DFT results

compound, space group, case, expt., method, result
Hf₃As₆O₁₉F₄, "P1, No. 1", -, -, r²SCAN+rVV10, net magnetization 0.00 μB/atom
TiFeCoSn, "R-3m, No. 166", "u: 6.7, j: 0.82, double counting: fixed, kelvin: 600", -, "PBEsol+DMFT at 600 K with U = 6.7 eV, J = 0.82 eV and a fixed double counting, paramagnetic", paramagnetic DMFT band gap 0.0 eV; DMFT mass enhancement 2.1; Sommerfeld constant per formula unit calculated within DMFT 35.2 mJ/(mol K²); largest long-lived local moment of the paramagnet along a single axis from dynamical mean-field theory 0.7 Bohr magnetons; largest DMFT instantaneous local moment m_inst along the spin quantisation axis 1.82 Bohr magnetons
ScFe₃B₂, "P6/mmm, No. 191", -, -, r2SCAN, largest local moment 1.88 Bohr magnetons; saturation magnetization 0.85 T; absolute spin polarisation at the Fermi level 54 %; E(lowest non-FM order) − E(FM) 22.2 meV per magnetic atom
LiCo2FeS4, C2, -, -, r²SCAN linear response, magnon band width W_mag (linear-response method) 168 meV; Curie-Weiss temperature from linear response -1117 K; magnon velocity from linear response 39.2 km/s; T_N^MFA (linear response) 1035 K
NaAl(CO₃)₂, "R-3, No. 148", -, -, r²SCAN+rVV10, atomic volume 9.5 A^3/atom
KYbH₃, "Pnma, No. 62", -, -, PBE, formation energy from the elements -0.33 eV/atom
Fe₂Co₃RuGe₂, "P-4m2, No. 115", -, -, r2SCAN, atomic volume 12.1 A^3/atom
Tl₃VSe₄, "I-43m, No. 217", -, -, PBE, net magnetization 0.00 μB/atom
RbFeN₂, "Fd-3m, No. 227", -, -, r2SCAN, ρ 4.53 g/cc; signed distance to the hull of all other phases (positive above) 177 meV/atom; E_coh 3.75 eV/atom; electronic DOS g(EF) 0.49 per eV per atom
SmCuP₂, "I4/mmm, No. 139", -, volume 17.90 Å³/atom (diffraction), PBE, atomic volume 17.7 A^3/atom
Cs₂MnF₅, "I4mm, No. 107", -, -, r²SCAN+U, formation energy from the elements -2.94 eV/atom
double perovskite Cs₂AgGaBr₆, -, "gap: HSE06, wavelength: 589, thickness: 500", -, "r²SCAN+rVV10 with independent particles and HSE06's gap, at long wavelengths", static refractive index in the independent-particle approximation 2.10; IPA birefringence Δn(0) in the static limit 0.000
BaSr(CO₃)₂, "R-3c, No. 167", -, -, r2SCAN, ion-clamped dielectric constant (r²SCAN) 2.56
SrBe₃O₄, "P6₃22, No. 182", -, SrBe3O4 (P-62c): volume 10.21 Å³/atom (diffraction), r²SCANh, atomic volume 10.1 A^3/atom
BF₃ (boron trifluoride), "Cmcm, No. 63", -, -, HSE06, calculated smallest direct gap 10.86 eV
Cs₃P₇, "R32, No. 155", -, -, HSE06, calculated smallest direct gap 2.32 eV
KVO₂(OH), "Pm, No. 6", -, -, r²SCAN+rVV10, formation energy from the elements -2.04 eV/atom
Zr2IBrCl2, Pm, -, -, r²SCAN+rVV10, calculated energy gap 0.85 eV
Ca₂FeIrO₆, "P2₁/c, No. 14", -, -, r2SCAN, atomic volume 11.2 A^3/atom
Y2MnCrO6, P21/c, -, -, r²SCAN+U, transport spin polarization for the optimal current direction 0.0 %; maximum altermagnetic spin splitting 0.00 eV; mean altermagnetic band splitting 0.000 eV; altermagnetic (AM) stabilisation energy ΔE = min(E_non-AM) − min(EAM) -31.5 meV per magnetic atom
Li₇N₂Br, "P-6m2, No. 187", -, -, r²SCAN+rVV10, net magnetization 0.00 μB/atom
CoTeO3, Pnma, -, -, a study of an altermagnet's splitting in HSE06 (with r²SCAN+U+rVV10's k-mesh correction), average altermagnetic splitting ⟨ΔE⟩ from HSE06 0.025 eV
KMn₂Ta₂N₅, "Cmc2₁, No. 36", -, -, r²SCAN+rVV10, largest local moment 3.86 Bohr magnetons; saturation magnetization 0.00 T; E(lowest non-FM order) − E(FM) -143 meV per magnetic atom
Sr3Rh2O5Cl2, I4/mmm, -, -, r2SCAN, atomic volume 16.0 A^3/atom